Calculated properties

MoIr<sub>3</sub>Co<sub>2</sub> (C2/m, no. 12); DFT (PBEsol); unit cell dimension a: 8.682 angstrom; cell parameter along the b axis: 2.677 angstrom; lattice constant c: 7.448 angstrom; mass per unit volume: 16.70 g/cm^3; mean nearest-neighbour distance: 2.600 angstrom; β angle of the conventional unit cell: 114.7 °
C<sub>34</sub>H<sub>28</sub>N<sub>4</sub> (C2/m, no. 12), at 3 GPa; r²SCAN+D3(BJ); unit cell dimension a: 18.46 angstrom; cell parameter along the b axis: 6.186 angstrom; lattice constant c: 11.92 angstrom; mass per unit volume: 1.500 g/cm^3; mean nearest-neighbour distance: 1.162 angstrom; shortest N–neighbor distance in the first coordination shell: 1.151 angstrom; vs measured: C34H28N4 (C2/m): b = 6.837 Å (single crystal, 296 K, single-crystal X-ray diffraction, on the paper's own axes)
V<sub>4</sub>InAlC<sub>2</sub> (P-6m2, no. 187); r2SCAN meta-GGA; unit cell dimension a: 2.951 angstrom; lattice constant c: 13.33 angstrom; mass per unit volume: 6.107 g/cm^3; mean nearest-neighbour distance: 2.219 angstrom
MgSc<sub>5</sub>Cu<sub>3</sub>Ni<sub>3</sub> (Imm2, no. 44); r2SCAN meta-GGA; unit cell dimension a: 4.486 angstrom; cell parameter along the b axis: 13.48 angstrom; lattice constant c: 6.354 angstrom; mass per unit volume: 5.322 g/cm^3; mean nearest-neighbour distance: 2.701 angstrom
SnV<sub>2</sub>S<sub>6</sub> (C2/m, no. 12), no spin; r²SCAN+D3(BJ); unit cell dimension a: 11.79 angstrom; cell parameter along the b axis: 3.349 angstrom; lattice constant c: 9.843 angstrom; mass per unit volume: 3.944 g/cm^3; mean nearest-neighbour distance: 2.372 angstrom
Ga<sub>2</sub>TeSe (Ima2, no. 46), +3% biaxial strain in the (001) plane; HSE06 hybrid DFT; unit cell dimension a: 6.660 angstrom; cell parameter along the b axis: 8.235 angstrom; lattice constant c: 7.857 angstrom; mass per unit volume: 5.334 g/cm^3; mean nearest-neighbour distance: 2.706 angstrom; shortest Se–neighbor distance in the first coordination shell: 2.452 angstrom
Pt<sub>3</sub>Cu<sub>2</sub> (R-3m, no. 166); r2SCAN meta-GGA; unit cell dimension a: 2.721 angstrom; lattice constant c: 32.67 angstrom; mass per unit volume: 16.94 g/cm^3; mean nearest-neighbour distance: 2.630 angstrom; shortest Cu–neighbor distance in the first coordination shell: 2.626 angstrom; largest Cu–ligand distance in the first coordination shell: 2.721 angstrom
C<sub>8</sub>H<sub>18</sub>As<sub>2</sub>O<sub>4</sub> (C2/m, no. 12), at 1 GPa; HSE06+D3; unit cell dimension a: 12.85 angstrom; cell parameter along the b axis: 6.713 angstrom; lattice constant c: 7.797 angstrom; mass per unit volume: 1.728 g/cm^3; mean nearest-neighbour distance: 1.146 angstrom; shortest As–neighbor distance in the first coordination shell: 1.511 angstrom
CH<sub>4</sub>N<sub>2</sub>S (P-42<sub>1</sub>m, no. 113); HSE06+D3 (remark: doubtful: two programs disagree under rVV10); unit cell dimension a: 6.043 angstrom
BaNiPb<sub>2</sub> (Cmcm, no. 63), +1% uniaxial strain along [100]; r2SCAN meta-GGA; unit cell dimension a: 5.005 angstrom; cell parameter along the b axis: 18.84 angstrom; lattice constant c: 4.832 angstrom; mass per unit volume: 8.901 g/cm^3; mean nearest-neighbour distance: 2.868 angstrom; shortest Ba–neighbor distance in the first coordination shell: 3.630 angstrom
Pb<sub>4</sub>SSe<sub>2</sub>Te (C2/m, no. 12), -0.75% biaxial strain in the (001) plane; r2SCAN meta-GGA; unit cell dimension a: 14.49 angstrom; cell parameter along the b axis: 4.363 angstrom; lattice constant c: 7.648 angstrom; mass per unit volume: 8.004 g/cm^3; mean nearest-neighbour distance: 3.061 angstrom; shortest S–neighbor distance in the first coordination shell: 3.016 angstrom
Cd<sub>2</sub>Zn<sub>5</sub>Te<sub>7</sub> (R3m, no. 160); r2SCAN meta-GGA; unit cell dimension a: 4.403 angstrom; lattice constant c: 76.04 angstrom; mass per unit volume: 5.639 g/cm^3; mean nearest-neighbour distance: 2.669 angstrom; shortest Te–neighbor distance in the first coordination shell: 2.641 angstrom; largest Te–ligand distance in the first coordination shell: 2.821 angstrom
FeRu<sub>3</sub>Al<sub>12</sub> (Amm2, no. 38); r2SCAN meta-GGA; unit cell dimension a: 6.469 angstrom; cell parameter along the b axis: 9.096 angstrom; lattice constant c: 9.094 angstrom; mass per unit volume: 4.238 g/cm^3; mean nearest-neighbour distance: 2.409 angstrom; shortest Al–neighbor distance in the first coordination shell: 2.351 angstrom
Y<sub>3</sub>IrAl<sub>3</sub>SnGe (P-6, no. 174), -0.75% uniaxial strain along [11-20]; r2SCAN meta-GGA; unit cell dimension a: 7.108 angstrom; lattice constant c: 4.270 angstrom; mass per unit volume: 6.529 g/cm^3; mean nearest-neighbour distance: 2.767 angstrom; shortest Ge–neighbor distance in the first coordination shell: 2.801 angstrom; largest Ge–ligand distance in the first coordination shell: 2.992 angstrom
InSn<sub>2</sub> (I4/mmm, no. 139); DFT (PBEsol); unit cell dimension a: 3.241 angstrom; lattice constant c: 15.01 angstrom; mass per unit volume: 7.418 g/cm^3; mean nearest-neighbour distance: 3.241 angstrom
HfZr<sub>3</sub>S<sub>3</sub>Se<sub>5</sub> (Cm, no. 8), at 4 GPa; r²SCAN+D3(BJ); unit cell dimension a: 23.88 angstrom; cell parameter along the b axis: 3.670 angstrom; lattice constant c: 6.337 angstrom; mass per unit volume: 5.845 g/cm^3; mean nearest-neighbour distance: 2.579 angstrom; shortest Zr–neighbor distance in the first coordination shell: 2.535 angstrom
Li2SrNb2O7 (I4/mmm), -0.5% biaxial strain in the (001) plane; HSE06 hybrid DFT; unit cell dimension a: 3.917 angstrom; lattice constant c: 18.28 angstrom; mass per unit volume: 4.728 g/cm^3; mean nearest-neighbour distance: 2.020 angstrom; shortest Li–neighbor distance in the first coordination shell: 2.051 angstrom; largest Li–ligand distance in the first coordination shell: 2.051 angstrom; vs measured: unstrained Li2SrNb2O7 (I4/mmm): a = 3.958, c = 18.011 Å (diffraction)
CrAu<sub>2</sub> (Pnma, no. 62), at 3 GPa; DFT (PBEsol); unit cell dimension a: 4.887 angstrom; cell parameter along the b axis: 4.622 angstrom; lattice constant c: 8.382 angstrom; mass per unit volume: 15.64 g/cm^3; mean nearest-neighbour distance: 2.760 angstrom; shortest Au–neighbor distance in the first coordination shell: 2.742 angstrom
SrCu (P6<sub>3</sub>/mmc, no. 194); r2SCAN meta-GGA; unit cell dimension a: 4.291 angstrom; lattice constant c: 15.62 angstrom; mass per unit volume: 4.032 g/cm^3; mean nearest-neighbour distance: 2.832 angstrom; minimum distance from Cu to any other atom: 2.478 angstrom
LaScH<sub>2</sub>I<sub>4</sub> (C2/m, no. 12); rVV10; unit cell dimension a: 31.52 angstrom; cell parameter along the b axis: 4.041 angstrom; lattice constant c: 7.008 angstrom; mass per unit volume: 5.292 g/cm^3; mean nearest-neighbour distance: 2.632 angstrom; β angle of the conventional unit cell: 102.7 °
In<sub>3</sub>Al<sub>2</sub>Sb<sub>2</sub>As<sub>3</sub> (Imm2, no. 44), +3% biaxial strain in the (010) plane; r2SCAN meta-GGA; unit cell dimension a: 4.448 angstrom; cell parameter along the b axis: 4.263 angstrom; lattice constant c: 31.47 angstrom; mass per unit volume: 4.823 g/cm^3; mean nearest-neighbour distance: 2.656 angstrom; shortest As–neighbor distance in the first coordination shell: 2.540 angstrom
Ba<sub>2</sub>Pt<sub>4</sub>In<sub>3</sub>Ga (P-4m2, no. 115); DFT (PBEsol); unit cell dimension a: 4.707 angstrom; lattice constant c: 10.46 angstrom; mass per unit volume: 10.53 g/cm^3; mean nearest-neighbour distance: 2.830 angstrom
Hf4CN (I41md); r2SCAN meta-GGA; unit cell dimension a: 7.587 angstrom; lattice constant c: 6.595 angstrom; mass per unit volume: 12.95 g/cm^3; mean nearest-neighbour distance: 2.243 angstrom
C<sub>14</sub>H<sub>14</sub>Cl<sub>2</sub>HgN<sub>2</sub>O (P-1, no. 2), at 3 GPa; HSE06+D3; unit cell dimension a: 7.680 angstrom; cell parameter along the b axis: 9.034 angstrom; lattice constant c: 9.629 angstrom; mass per unit volume: 2.552 g/cm^3; mean nearest-neighbour distance: 1.244 angstrom; shortest N–neighbor distance in the first coordination shell: 1.276 angstrom; vs measured: C14H14Cl2HgN2O (P-1): a = 7.972, b = 9.355, c = 10.602 Å (single crystal, 293 K, single-crystal X-ray diffraction, on the paper's own axes)
Na2CO3 (P63/mmc); HSE06 hybrid DFT; unit cell dimension a: 5.218 angstrom; lattice constant c: 6.281 angstrom; mass per unit volume: 2.376 g/cm^3; mean nearest-neighbour distance: 1.680 angstrom; shortest Na–neighbor distance in the first coordination shell: 2.338 angstrom; largest Na–ligand distance in the first coordination shell: 2.619 angstrom; vs measured: a = 5.22, c = 6.75 Å (α, Na2SO4(I) type, high-temperature hexagonal phase); Na2CO3 (C2/m): density = 2.5 g/cm³ (powder, 298 K, approximate value)
Sb4S3 (R-3m); r²SCAN+D3(BJ); unit cell dimension a: 4.016 angstrom; lattice constant c: 78.86 angstrom; mass per unit volume: 5.275 g/cm^3; mean nearest-neighbour distance: 2.758 angstrom
rhombohedral perovskite LaCoO<sub>3</sub>, +0.5% biaxial strain in the (0001) plane; r2SCAN meta-GGA; unit cell dimension a: 5.455 angstrom; lattice constant c: 12.91 angstrom; mass per unit volume: 7.360 g/cm^3; mean nearest-neighbour distance: 2.029 angstrom; shortest Co–neighbor distance in the first coordination shell: 1.934 angstrom; largest Co–ligand distance in the first coordination shell: 1.934 angstrom; vs measured: unstrained LaCoO3 (R-3c): a = 5.438, c = 13.118 Å (powder XRD); unstrained LaCoO3 (perovskite, R-3c): density = 7.3 g/cm³ (from unit-cell volume)
VFeIrNi (Pmmm, no. 47), -1% biaxial strain in the (001) plane; DFT (PBEsol) (remark: doubtful); unit cell dimension a: 3.556 angstrom; cell parameter along the b axis: 3.610 angstrom; lattice constant c: 3.683 angstrom; mass per unit volume: 12.56 g/cm^3; mean nearest-neighbour distance: 2.533 angstrom; shortest V–neighbor distance in the first coordination shell: 2.533 angstrom
Cs<sub>2</sub>UO<sub>4</sub> (Cmmm, no. 65), +2% uniaxial strain along [100]; HSE06 hybrid DFT; unit cell dimension a: 9.494 angstrom; cell parameter along the b axis: 11.19 angstrom; lattice constant c: 3.573 angstrom; mass per unit volume: 4.970 g/cm^3; mean nearest-neighbour distance: 2.294 angstrom; shortest Cs–neighbor distance in the first coordination shell: 2.992 angstrom; vs measured: unstrained Cs2UO4 (I4/mmm): density = 6.59 g/cm³ (ceramic, 298 K, theoretical density from X-ray lattice parameters, spark plasma sintered sample, powder XRD)
Nb3VN5 (Cm); r2SCAN meta-GGA; unit cell dimension a: 9.594 angstrom; cell parameter along the b axis: 4.218 angstrom; lattice constant c: 6.774 angstrom; mass per unit volume: 6.825 g/cm^3; mean nearest-neighbour distance: 2.056 angstrom; β angle of the conventional unit cell: 134.8 °
Ti<sub>2</sub>Ag (I4/mmm, no. 139), -1.5% uniaxial strain along [001]; r2SCAN meta-GGA; unit cell dimension a: 2.961 angstrom; lattice constant c: 11.67 angstrom; mass per unit volume: 6.612 g/cm^3; mean nearest-neighbour distance: 2.823 angstrom; shortest Ti–neighbor distance in the first coordination shell: 2.788 angstrom; largest Ti–ligand distance in the first coordination shell: 2.961 angstrom; vs measured: unstrained Ti2Ag (MoSi2 type (C11b), I4/mmm): a = 2.95 Å
Mg<sub>2</sub>NiGaO<sub>6</sub> (R3, no. 146); r2SCAN meta-GGA; unit cell dimension a: 5.019 angstrom; lattice constant c: 13.12 angstrom; mass per unit volume: 4.751 g/cm^3; mean nearest-neighbour distance: 1.906 angstrom; shortest O–neighbor distance in the first coordination shell: 1.860 angstrom; largest O–ligand distance in the first coordination shell: 2.112 angstrom